DFT results

Task: estimate the HSE06 result for Al(CO<sub>3</sub>)F (#190).
Answer: ΔH<sub>f</sub> -2.4 eV atom⁻¹

Task: estimate the HSE06 result for Pb<sub>2</sub>MgTeO<sub>6</sub> (#148).
Answer: volume per atom 13 Å³/atom
Experimentally, Pb2MgTeO6 (Fm-3m) has a volume of 12.79 Å³/atom (diffraction).

Task: estimate the r²SCAN result for CsAlTiO<sub>4</sub> (#216).
Answer: theoretical volume deformation potential a<sub>V</sub> of the bandgap -4.73 eV and pressure derivative of the band gap 48.4 meV per GPa

Task: estimate the r²SCAN result for NaAsTe<sub>2</sub> (#9).
Answer: ΔH<sub>f</sub> -0.4 eV atom⁻¹

Task: estimate the r²SCAN result for YNiPd<sub>2</sub>H (#123).
Answer: mass density 9.00 g/cc, decomposition energy (negative if stable) 170 meV/atom, cohesive energy (E<sub>coh</sub>) 4.35 eV atom⁻¹ and electronic DOS g(E<sub>F</sub>) 0.21 per eV per atom

Task: estimate the HSE06 result for NaLi3(SO4)2 (R-3m).
Answer: magnetic moment 0.0 Bohr magnetons per atom

Task: estimate the GGA-PBE result for Ba<sub>3</sub>Mn(CN)<sub>3</sub> (#176).
Answer: volume per atom 21 Å³/atom

Q: What does r²SCAN linear response give for Ca<sub>3</sub>Fe<sub>2</sub>O<sub>5</sub>Br<sub>2</sub> (#139)?
A: The spin-wave bandwidth (linear response) is 143 meV, the linear-response Curie–Weiss temperature Θ<sub>CW</sub> is -1273 K and the linear-response magnon speed is 51.7 km s⁻¹.

Q: What does r²SCAN give for La4CdPb (P-6m2)?
A: The magnetic moment is 0.3 Bohr magnetons per atom.

Task: estimate the r²SCAN result for BeH<sub>2</sub> (#119).
Answer: ΔH<sub>f</sub> -0.1 eV atom⁻¹
In the lab, BeH2 (phase not stated) shows a formation enthalpy of -19.05 kJ/mol (298 K).

Task: estimate the HSE06 result for BaF2 (P21/m).
Answer: magnetic moment 0.0 Bohr magnetons per atom

Task: estimate the r²SCAN result for Na<sub>2</sub>CrMn<sub>3</sub>P<sub>3</sub> (#15).
Answer: maximum local moment m<sub>max</sub> 3.74 μ_B, net magnetization 0.00 T and energy gain of the FM state over the most stable alternative spin configuration -318 meV per magnetic atom

Q: What does r²SCAN linear response, Monte Carlo give for KFePdF<sub>6</sub> (#53) (transition: Néel)?
A: The antiferromagnetic ordering temperature T_N from linear-response exchange parameters is 595 K.

Task: estimate the r²SCAN result for Y<sub>4</sub>MnS<sub>7</sub> (#8).
Answer: maximum local moment m<sub>max</sub> 4.35 μ_B, net magnetization 0.00 T and energy gain of the FM state over the most stable alternative spin configuration -8 meV per magnetic atom

Task: estimate the r²SCAN result for KHBPO<sub>5</sub> (#1).
Answer: volume per atom 11 Å³/atom

Q: What does G0W0 with spin-orbit coupling give for BaSrAu<sub>4</sub>O<sub>4</sub> (#119)?
A: The theoretical energy gap is 2.2 eV.